Calculated properties

compound	symmetry	case	theory	remark	result	measured
Zn3HgCdSe5	Imm2	+1% equibiaxial strain in (001)	Stillinger-Weber (force field)	-	volume 25 Å3/atom	-
CdNaAsO4	I-4	in the unit cell of NaZnAsO4	r2SCAN meta-GGA	-	calculated minimum direct energy gap 3.393 eV	-
Mn2IrCo2PdAl2	P4mm	-	optPBE-vdW	-	magnetic moment per atom 1.2 μ_B/atom	-
β-MoB2	R-3m	-	r2SCAN meta-GGA	-	volume 9 Å3/atom	MoB2 (P6/mmm): volume 8.27 Å³/atom (diffraction)
germanium(IV) bromide	I-42m	at a pressure of 6 GPa	HSE06+D3	-	calculated band gap 3.5 eV	-
C8H6S2	P21/c	-	PBEsol+D3(BJ)	doubtful: it includes the strain energy of another functional's geometry	formation energy per atom 0.1 eV/atom	-
α-PbO	P4/nmm	+6.75% shear strain between [100] and [001]	HISS	-	calculated band gap 2.2 eV	unstrained PbO (α, P4/nmm): band gap 1.96 eV (direct)
ReRbF6	R-3	in the unit cell of CsReF6	r2SCAN meta-GGA	-	magnetic moment per atom 0.3 μ_B/atom	-
Al4Co5Ti3	Pmm2	+4.5% equibiaxial strain in (010)	r2SCAN meta-GGA	doubtful	density of electronic states g(E) within roughly 0.4 eV on either side of the Fermi level 0.583 states/eV per atom; spin polarization ratio near the Fermi energy -0.82 %; highest spin moment of any atom 1.056 μ_B	-
PbAl2MgO6	R3	in the unit cell of MgAl2GeO6	HSE06 hybrid DFT	-	calculated band gap 3.4 eV	-
bismuth oxyselenide	I4/mmm	-	DD-r²SCANH	-	energy at which optical absorption first reaches 10 per micrometre 2.324 eV; reflectance (589 nm) 37.18 %; index of refraction at 589 nm 4.124; imaginary refractive index (589 nm) 0.031; index of refraction at 193 nm 1.572; imaginary refractive index (193 nm) 2.649	-
Mn6Fe3Co2Ni	Cm	+1% biaxial strain in the (001) plane	PET-OMAD-S (machine-learned potential)	-	volume 10 Å3/atom	-
Al2BaGeO6	R-3	-	SCAN	-	hole effective mass (harmonic mean over directions) 1.904 m₀	-
alpha-quartz germanium oxide	P3121	-	GGA-PBEsol	doubtful	hole effective mass (harmonic mean over directions) 5.213 m₀	-
EuZnSbF	P4/nmm	-	v2-sregTM	-	density of electronic states g(E) within roughly 0.2 eV on either side of the Fermi level 2.134 states/eV per atom; spin polarization ratio near the Fermi energy 98.86 %; highest spin moment of any atom 6.554 μ_B	-
Mg4PbS3Se2	Imm2	-	HSE06 hybrid DFT	-	calculated minimum direct energy gap 2.511 eV	-
TaCo5	Cmmm	spins ferromagnetic	GGA-PBEsol	-	a-axis length 3.551 Å; b-axis lattice constant 10.71 Å; lattice constant c 3.545 Å; ρ 11.72 g/cm³; mean nearest-neighbor separation 2.433 Å	-
Sn2AuCuLa	I-4m2	-	HSE06 hybrid DFT	-	volume 23 Å3/atom	-
HfTiAsP	P63mc	-	HSE06 hybrid DFT	-	lowest ω_opt(Γ) (< 0 if imaginary) 88.88 1/cm	-
Hf3MgN	Pm-3m	-	DFT-LDA	-	B0 160 GPa	-
MoSnSe4	Cm	at a pressure of 8 GPa	MVS	-	density of electronic states g(E) within roughly 0.2 eV on either side of the Fermi level 0.319 states/eV per atom	-
CoPt7	Fm-3m	+1% biaxial strain in the (001) plane	MEAM (force field)	-	volume 15 Å3/atom	-
carbon dioxide-III	Cmce	at a pressure of 2 GPa	BEEF-vdW	-	volume 14 Å3/atom	CO2 (Pa-3) at ambient pressure: volume 14.82 Å³/atom (150 K, diffraction)
Ga2In2PSb3	R3m	-	HSE06 hybrid DFT	-	calculated band gap 0.0 eV	-